With PBEsol, we obtain for N incorporated on the O sublattice (NO) in rutile SnO$_2$ (space group P4$_2$/mnm, #136) (under -0.8% of biaxial strain in the (001) plane, 1 in 16) (remark: doubtful) a largest spin moment on one atom of 0.573 μB.

With PBE+D3(BJ), we obtain for an atomically thin sheet of InTaS$_2$Se$_2$ (space group Pm, #6) (2 layers) (remark: doubtful: the gap is so narrow that the bands may be crossed or inverted) a computed smallest direct gap of 0.104 eV.

With vdW-DF-C09, we obtain for FeAlF$_5$ (space group Immm, #71) (remark: doubtful: it includes the strain energy of another functional's geometry) a formation energy of -2.90 eV/atom.

Calculations on a (001) surface slab of PbSe (about 9 Å thick, with Sr for the outermost Pb) with PBEsol yield a mean distance to the nearest neighbour of 3.041 Å, a height between the outermost atoms of 6.237 Å and a distance from a replaced site to the nearest atom of the rest of the film of 2.995 Å.

With LDA, we obtain for GaAlAsSb (11-20) (space group R3m, #160) (8.4 Å film) an ionization energy of 5.01 eV.

With PET-OMAD-S (machine-learned potential), we obtain for a neutral B interstitial defect (B$_\text{i}$) in LaPt$_5$ (space group P6/mmm, #191) (36-atom cell, La-rich) a formation energy of 0.30 eV.

Calculations on P incorporated on the S sublattice (PS) (next to 3 Cd and 1 Hg) in Cd$_2$HgS$_2$Te (space group P3m1, #156) (1 in 8) with HSE06 yield a computed widest gap near the Fermi level of 0.518 eV and a computed gap between filled and empty levels of 0.000 eV.

Calculations on W$_2$C (010) (space group Pbcn, #60) (9.1 Å film) with r2SCAN yield a work function of 4.41 eV. Measurements on W2C (phase not stated) find a work function of 4.58 eV (thermionic emission).

Calculations on rock-salt ScS (110) (5.5 Å film) with PBEsol yield a density of states within about 0.2 eV of the Fermi level of 0.596 states/eV per atom.

With SevenNet-0 (machine-learned potential), we obtain for cuprite-type Ag$_2$O (111) (10.7 Å film) a surface energy of 0.46 J/m2.

Calculations on Ba$_2$SrSi$_6$ (010) (space group C2/m, #12) (8.0 Å film) with PBEsol yield a density of states within about 0.2 eV of the Fermi level of 0.323 states/eV per atom.

Calculations on NbP$_2$ (space group C2/m, #12) with r2SCAN yield a formation energy of -0.77 eV/atom.

Calculations on a neutral vacancy on the Se sublattice (VSe) (site 3 of 3) in W$_2$SSe$_3$ (space group Pmn2$_1$, #31) (24-atom cell, from the pure elements) with optB88-vdW (remark: doubtful: it includes the strain energy of another functional's geometry) yield a formation energy of 2.49 eV.

Calculations on a neutral vacancy on the Sn sublattice (VSn) in Zr$_5$CuSn$_3$ (space group P6$_3$/mcm, #193) (36-atom cell) with PBE yield a density of states within about 0.4 eV of the Fermi level of 0.899 states/eV per atom.

With HSE06@PBE, we obtain for MgZnO$_2$ (11-20) (space group P3m1, #156) (9.9 Å film) a computed smallest direct gap of 3.751 eV. Experiment gives MgZnO2 (alloy, P63mc) a band gap of 4.5 eV (film).

With PBEsol, we obtain for TiTaSiGe (010) (space group Cm, #8) (3.6 Å film) (remark: doubtful: it includes the strain energy of another functional's geometry) a surface energy of 2.06 J/m2.

With revPBE+D3(BJ), we obtain for Li$_2$Au$_5$ (100) (space group C2/m, #12) (14.0 Å film) a work function of 4.35 eV.

With MACE-MPA-0 (machine-learned potential), we obtain for a neutral vacancy on the Sb sublattice (VSb) in NaSbO$_2$ (space group C2/c, #15) (32-atom cell, from the pure elements) a formation energy of 1.70 eV.

With r2SCAN, we obtain for the (11-20) surface of NaLiCl2 (space group R-3m) (11.3 Å film) a surface energy of 0.35 J/m2.

Calculations on TiPBr (space group Pmmn, #59) with optB88-vdW (remark: doubtful: it includes the strain energy of another functional's geometry) yield a formation energy of -1.11 eV/atom.

Calculations on a sheet of W2S3Se (space group Cm) (1 layer) with PET-OMAD-S+D3(BJ) (machine-learned potential) yield a cleavage energy of 0.91 J/m2.

With PW91, we obtain for Pt (space group Fm-3m, #225) a volume of 15.8 Å³/atom. As measured, Pt (Fm-3m) has a volume of 15.09 Å³/atom (diffraction).

Calculations on AgCrTe$_2$ (space group R3m, #160) with r2SCAN yield a largest spin moment on one atom of 3.207 μB.

Calculations on a neutral vacancy on the Sb sublattice (VSb) in Al$_3$PAsSb (space group Cm, #8) (36-atom cell) with HSE06 yield a net spin moment of the cell of 0.999 μB and a largest spin moment on one atom of 0.121 μB.